* B19 PtMo: revTPSS density of states within about 0.2 eV of the Fermi level 0.723 states/eV per atom, mean Fermi velocity 3.736 10⁵ m/s
* hexagonal PdNiSr$_2$ (No. 194): DFT-PBEsol formation energy -0.26 eV per atom
* CsMg₃ZnPAs₂ (Pmm2), -0.5% biaxial strain in the (010) plane: DFT-r2SCAN mean electron effective mass 0.31 electron masses
* hexagonal cadmium sulfide (No. 186), initial symmetry P63mc: DFT-PBEsol (remark: doubtful) static dielectric constant 9.7 [expt.: CdS (hexagonal, P63mc): static permittivity = 8.9 (single crystal)]
* hexagonal GaPdZr (No. 194): DFT-PBEsol elastic constant C33 172.2 GPa, elastic constant C44 39.47 GPa, Poisson's ratio (Hill average) 0.331, longitudinal speed of sound in a polycrystal 4.956 km/s, transverse speed of sound in a polycrystal 2.491 km/s, elastic Debye temperature 326.3 K
* tetragonal NbZrC$_2$ (No. 123): DFT-r2SCAN density 7.147 g/cm³, mean distance to the nearest neighbour 2.290 Å, lattice constant a 3.250 Å, lattice constant c 4.579 Å, mean distance from the Zr site to its 6 nearest neighbours 2.295 Å
* hexagonal YSH (No. 187): DD-r²SCANH calculated smallest direct gap 3.268 eV
* monoclinic W$_5$Sc (No. 12): DFT-r2SCAN volume 16.5 Å³ per atom
* Cr3B4 (Immm), at 4 GPa: PET-OMat-S (machine-learned potential) volume 7.9 Å³ per atom [expt.: Cr3B4 (Immm) at ambient pressure: volume = 8.20 Å³/atom (diffraction)]
* orthorhombic AlGaZn$_2$La (No. 44), under 4 GPa: DFT-r2SCAN lattice constant a 4.179 Å, lattice constant b 4.192 Å, lattice constant c 10.70 Å, density 6.493 g/cm³, mean distance to the nearest neighbour 2.627 Å, shortest distance from Ga to its first shell of neighbours 2.453 Å
* monoclinic Ni$_6$PtCoSi$_8$ (No. 6), -1% biaxial strain parallel to (001): DFT-r2SCAN longest distance from Ni to its first shell of neighbours 2.756 Å, strain normal to the (001) plane 1.030 %
* cubic CuNi (No. 221), cell parameters taken from IrCu: DFT-r2SCAN density of states within about 0.2 eV of the Fermi level 1.137 states/eV per atom, mean Fermi velocity 2.985 10⁵ m/s, spin polarisation near the Fermi level -65.89 %, largest spin moment on one atom 0.536 μB
* cubic ZnCuAgY (No. 216): DFT-r2SCAN density of states within about 0.2 eV of the Fermi level 0.660 states/eV per atom, mean Fermi velocity 5.196 10⁵ m/s
* rhombohedral Cr$_2$V$_3$ (No. 166): SevenNet-l3i5 (machine-learned potential) bulk modulus 216 GPa
* tetragonal carbon dioxide (No. 136), under 1.5 GPa: HSE06+D3 lattice constant a 4.132 Å, lattice constant c 4.653 Å, density 1.840 g/cm³, mean distance to the nearest neighbour 1.161 Å, shortest distance from O to its first shell of neighbours 1.161 Å, longest distance from O to its first shell of neighbours 1.161 Å [expt.: CO2 (solid, Pa-3) at ambient pressure: density = 1.54 g/cm³ (194.7 K, initial density of shock-experiment sample)]
* In2PSb (P-4m2): MACE-MPA-0 (machine-learned potential) shear modulus (Hill average) 11.79 GPa, Young's modulus (Hill average) 32.89 GPa, elastic constant C11 70.06 GPa, elastic constant C12 53.96 GPa, elastic constant C13 42.12 GPa, elastic constant C33 60.10 GPa